Compound & Space group & Case & Functional & Remark & Theoretical band gap [eV] & observed \\
\hline
ordered Ge₀.₅Si₀.₅O₂ & Pmn2₁ & - & HSE06@PBE & - & 4.86 & - \\
FeMnPdNi & Pmmm & -2% [010] uniaxial strain & PBE & - & 0.00 & - \\
PbTiO3 & P4mm & +1.2% biaxial strain in the (100) plane & HSE06 & - & 2.76 & - \\
IrPtSi₄ & P4/mmm & - & r2SCAN & - & 0.00 & - \\
orthorhombic CaBr₂ & - & - & PBE & - & 4.59 & - \\
CaAs2O6 & P-31m & - & GW (G₀W₀@PBE) & - & 5.50 & - \\
HfPt₃S₈ & C2/m & - & PBE+D3(BJ) & - & 0.77 & - \\
YGa₂AlN₄ & P3m1 & - & HSE06@PBE & - & 3.07 & - \\
κ-Fe₃AlC & - & -0.75% [001] uniaxial strain & PBE & - & 0.00 & - \\
ZrTiO4 & Pmn21 & +1% biaxial strain in the (001) plane & PBE & - & 3.18 & unstrained ZrTiO4 (alloy, Pbcn): band gap = 3.65 eV (diffuse reflectance at room temperature) \\
Gd2Ru3Fe3Si4 & P2/m & - & PBEsol & doubtful & 0.00 & - \\
CdZnNI & R3m & - & SCAN & - & 0.00 & - \\
ordered Hf₀.₂₅Ti₀.₇₅Si & Pmn2₁ & -1.5% biaxial strain in (001), no Poisson relaxation & LDA & - & 0.00 & - \\
ZnCdBi₄Se₈ & C2 & - & PBEsol & - & 0.34 & - \\
Pb₂ZrSnO₆ & P4mm & - & rVV10 & - & 2.31 & - \\
WMoCSi & Pmm2 & +0.5% (100) biaxial strain & PBE & - & 0.00 & - \\
ZrFe₆Ge₆ & P6/mmm & FM & r2SCAN & - & 0.00 & - \\
HfSiO₄ & P312 & - & r2SCAN & - & 5.35 & HfSiO4 (amorphous): band gap = 6.0 eV \\
ScInMg₂Al₂O₈ & Pm & P = 3 GPa & PBE & - & 3.18 & - \\
InS & R3m & constrained to the InSe lattice & HSE06@PBE & - & 0.84 & unstrained InS (orthorhombic, Pnnm): band gap = 1.9 eV \\
Cu₃PS₂Se₂ & C2 & strained +4.5% in shear between [100] and [010] & HSE06+D4 & - & 1.28 & - \\
Lu₂CdS₄ & Fd-3m & +1.6% biaxial strain in (001), no Poisson relaxation & HSE06@PBE & - & 2.17 & unstrained Lu2CdS4 (Fd-3m): band gap = 2.5 eV (powder, 300 K, optical) \\
GaAlSb2 & P-4m2 & - & PBEsol+D3(BJ) & - & 0.55 & - \\
ordered Sn₀.₅Ge₀.₅ & P3m1 & -2.4% [0001] uniaxial strain & PBEsol & - & 0.00 & - \\